First-principles data

Task: estimate the MACE-MPA-0 (machine-learned potential) result for CeNi4Si (space group Cmmm).
Answer: atomic volume 14 Å³ per atom

Q: What does DFT (PBEsol) give for WO3 (space group P4/nmm)?
A: The atomic volume is 14 Å³ per atom.
When WO3 (P4/nmm) is measured, the volume is 13.83 Å³/atom (diffraction).

Task: estimate the DFT (PBEsol) result for ordered ZrTa0.5Nb0.5N2 (space group P-6m2) (-0.75% biaxial strain in the (11-20) plane).
Answer: atomic volume 11 Å³ per atom

Task: estimate the DFT (PBEsol) result for MnFe3 (space group P-6m2).
Answer: atomic volume 10 Å³ per atom

Q: What does vdW-DF-cx give for ordered Sn0.5Si0.5O2 (space group P21/c)?
A: The atomic volume is 10 Å³ per atom.

Q: What does DFT (PBE) give for HfVSiGe (space group Pmm2)?
A: The atomic volume is 16 Å³ per atom.

Task: estimate the r2SCAN meta-GGA result for NaTaO3 (space group R3c).
Answer: atomic volume 12 Å³ per atom
When NaTaO3 (Pnma) is measured, the volume is 11.74 Å³/atom (diffraction).

Q: What does PET-OMAD-S (machine-learned potential) give for CuPt-ordered InGaSb2 (space group R3m)?
A: The atomic volume is 32 Å³ per atom.

Task: estimate the DFT (PBEsol) result for TiMoH (space group Cm) (-1% uniaxial strain along [001]).
Answer: atomic volume 11 Å³ per atom

Q: What does GFN1-xTB (tight binding) give for Mo6SbS8 (space group R-3)?
A: The atomic volume is 18 Å³ per atom.

Q: What does CHGNet 0.3.0 (machine-learned potential) give for EuPd2Ge2 (space group P4/nmm) (at 12 GPa)?
A: The atomic volume is 18 Å³ per atom.

Task: estimate the DFT (PBE) result for ordered NiPtGe0.5Si1.5 (space group Pm) (-0.8% uniaxial strain along [010]).
Answer: atomic volume 14 Å³ per atom